compound  symmetry  system  functional  remark  result  measured
CsAgCl2  P4/nmm  (100) surface, 9.9 Å film  HSE06 hybrid DFT  -  theoretical electronic band gap 3.86 eV  bulk CsAgCl2 (Cmcm): optical gap = 4.17 eV (powder, UV-vis spectrum)
pyrite-type GeN2 (110)  Pa-3, No. 205  6.6 Å thick layer  HSE06 hybrid DFT  -  theoretical electronic band gap 0.00 eV  -
intermetallic Ti2CrIr  P4/mmm, No. 123  neutral Ir-on-Ti antisite defect, relative to the pure elements, supercell of 32 atoms  r²SCAN+rVV10  doubtful: it includes the strain energy of another functional's geometry  defect formation enthalpy ΔH_f -0.07 eV  -
Ag2Ba2S2Se (001)  C2/m, No. 12  17.8 Å thick layer  DFT (PBEsol)  -  E_vac − E_CBM 3.21 eV  -
intermetallic AgGa7  Fm-3m, No. 225  substitutional Ge on the Ga site (next to 12 Ga), 1 in every 28 substituted  r2SCAN meta-GGA  doubtful  near-Fermi-level density of states (DOS, window half-width ≈ 0.4 eV) 0.377 states/eV per atom  -
Sc3AsS  P21/m, No. 11  -  r2SCAN meta-GGA  -  ΔE_f -1.50 eV/atom  -
calcium manganese bromide Ca2MnBr6  C2/m, No. 12  -  SCAN  -  magnetic moment 0.56 Bohr magnetons per atom  -
nickel metasilicate (001)  C2/c, No. 15  7.3 Å thick layer  r2SCAN meta-GGA  doubtful: the cells may differ in a second way, such as a distortion that only some of them made, so their differences needn't come from the stated change  surface energy σ 1.41 J m-2  -